Q: What does GLLB-SC give for ordered Cd0.5Zn0.5S (P3m1)?
A: The calculated widest gap near the Fermi level is 2.685 eV and the calculated gap between filled and empty levels is 2.685 eV.

Q: What does MACE-MPA-0 (machine-learned potential) give for the (11-20) HfTaSi2 surface (R-3m) (5.5-Å-thick slab)?
A: The surface energy is 1.75 J/m².

Experimentally, Ni0.5Pt0.5 (alloy, Fm-3m) has a saturation moment per atom of 0.22 μB (average moment per atom).
Q: What does DFT (LDA) give for CuAu-type NiPt?
A: The net magnetic moment is 0.53 μB per atom.

Task: estimate the DFT-PBE result for the (100) surface of Ga2Al3P3As2 (Imm2) (5.9 Å film).
Answer: mean distance to the nearest neighbour 2.383 Å, distance between the film's outermost nuclei 4.485 Å and shortest distance between two atoms 2.338 Å

Q: What does DFT-PBE give for the (100) InGaPAs surface (Pmn2_1) (4.1-Å-thick slab)?
A: The ionization potential is 5.34 eV.

Task: estimate the PBE+D3(BJ) result for HfSeTe (P3m1).
Answer: lattice constant a 3.792 Å, lattice constant c 6.374 Å, density 8.054 g/cm³, mean distance to the nearest neighbour 2.733 Å and mean spacing of the layers 6.374 Å

Task: estimate the DFT-r2SCAN result for a neutral magnesium antisite on the zinc site (Mg(Zn)) (site 3 of 3) in ordered Mg0.4Zn0.6S (Cm) (30-atom supercell).
Answer: mean outward shift of the defect site's first shell of neighbours 0.079 Å and largest shift of a host atom 0.083 Å

In experiments on BaO (Fm-3m), the formation enthalpy is -548.1 kJ/mol (cubic, 298 K).
Task: estimate the DFT-PBE result for rock-salt baria.
Answer: formation energy -2.48 eV per atom

Task: estimate the DFT-r2SCAN result for O substituting for C in HfWCGe (R3m) (1 in 7) (remark: doubtful).
Answer: substitution energy -1.00 eV

Task: estimate the PBE+D3(BJ) result for a two-dimensional structure of ScAgP2S6 (P-31c) (1 ML).
Answer: ionization potential 6.08 eV

Q: What does DFT-r2SCAN give for ordered Sn0.05Ge0.05Si0.9 (Cm)?
A: The volume is 20.9 Å³ per atom.

Q: What does DFT-r2SCAN give for ordered CaAs0.5P2.5 (Cm)?
A: The density of states within about 0.4 eV of the Fermi level is 0.043 states/eV per atom and the energy of mixing from CaAs3 and CaP3 in the C2/m structure is 25.36 meV/atom.

Q: What does DFT-r2SCAN give for the (10-10) surface of hexagonal NiSe (P63/mmc) (9.5 Å film)?
A: The density of states within about 0.2 eV of the Fermi level is 0.596 states/eV per atom.

Q: What does DFT-PBE give for InAlSb2 (R3m)?
A: The calculated gap between filled and empty levels is 0.184 eV.

Task: estimate the DFT-PBEsol result for PtCuAl4 (R-3m).
Answer: volume 16.4 Å³ per atom

Task: estimate the DFT-PBE result for a neutral zinc antisite on the magnesium site (Zn(Mg)) (site 2 of 2) in ordered Mg0.4Zn0.6O (R3m) (30-atom supercell).
Answer: mean outward shift of the defect site's first shell of neighbours 0.023 Å and largest shift of a host atom 0.041 Å